Calculated properties

Pb2TiNbO6 in P4/mmm
functional: PBE
E_form: -2.16 eV/atom

N3NbTaZr in Imm2, -0.5% axial strain in the [100] direction
functional: PET-OMat-S (machine-learned potential)
E_strain: 0.245 meV per atom
σ_uniaxial (tensile > 0): -1.327 GPa

C15 LaMg2 in Fd-3m
functional: PBE
E_form: -0.13 eV/atom

Hf3Zr2C4N in R3m
functional: SevenNet-l3i5 (machine-learned potential)
K_0: 232 GPa

CuF8Ir in Imm2
functional: PBEsol
volume: 13.3 Å³/atom

C2TaW in R-3m, +1.6% strain along [1-100], no Poisson relaxation
functional: PBEsol
mean nearest-neighbour distance: 2.198 Å
shortest W–neighbor distance in the first coordination shell: 2.192 Å
longest W–neighbour distance in the first coordination sphere: 2.210 Å

Ru2TiW in P4/mmm, -1.5% biaxial strain parallel to (001)
functional: r²SCAN
density of states N(E) averaged over approximately E_F ± 0.2 eV: 0.654 states/eV per atom
mean carrier speed at the Fermi energy: 5.001 10⁵ m/s
average in-plane stress (tensile positive): -5.895 GPa

CSi7 in P-43m, +3% strain along [001], no Poisson relaxation
functional: LAK
calculated VBM–CBM gap: 0.00 eV

Mo3Si4Zr in Pmm2
functional: PBEsol
remark: doubtful
density of states N(E) averaged over approximately E_F ± 0.2 eV: 0.508 states/eV per atom

HfRh3 in Pm-3m, -2.4% biaxial strain parallel to (001)
functional: PBEsol
remark: without LO-TO splitting
maximum zone-center phonon frequency (no LO-TO splitting): 226 cm⁻¹

Cd2SSe in P3m1, +1.5% uniaxial strain along [0001]
functional: HSE06@PBE
calculated E_g (direct): 1.411 eV

rubidium chloride (RbCl) in P63/mmc
functional: LDA
volume: 40.1 Å³/atom
measured: RbCl (Fm-3m): volume = 35.60 Å³/atom (diffraction)